ordered Mg<sub>0.4</sub>Cd<sub>0.6</sub>Te(100) surface in C2, #5, 20.4 Å thick
functional: r²SCAN
calculated E<sub>g</sub> (direct): 1.372 eV
measured: Mg0.4Cd0.6Te (alloy, F-43m): band gap 2.35 eV (film, 5 K)

YInSe3 in P3m1, sheet, 1 layer
functional: N12-SX
calculated E<sub>g</sub> (direct): 1.212 eV

NaIrS2 in P-3m1, (11-20) surface, 9.1 Å film
functional: HISS
calculated E<sub>g</sub> (direct): 1.728 eV

Pb<sub>2</sub>CdS<sub>3</sub>(100) surface in Imm2, #44, 8.4 Å thick
functional: SCAN+rVV10
calculated E<sub>g</sub> (direct): 1.482 eV

KRhSe<sub>2</sub>(11-20) surface in P-3m1, #164, 9.6 Å thick
functional: HSEsol
calculated E<sub>g</sub> (direct): 1.011 eV

CdI<sub>2</sub> (cadmium iodide) in P-3m1, #164, 2D sheet, N = 2 layers
functional: HSE03
calculated E<sub>g</sub> (direct): 3.341 eV
directional harmonic mean hole mass ⟨1/m<sub>h</sub>*⟩⁻¹: 0.588 mₑ
measured: CdI2 (P63mc): smallest direct gap 3.8 eV (at an unstated temperature, by optical reflectivity, on a single crystal)

MgTaN<sub>2</sub>(101) surface in I4<sub>1</sub>/amd, #141, 3.8 Å thick
functional: r²SCAN
calculated E<sub>g</sub> (direct): 0.222 eV

Mo2SeS3 in Pm, sheet, 1 layer
functional: GW (G₀W₀@PBEsol)
calculated E<sub>g</sub> (direct): 2.559 eV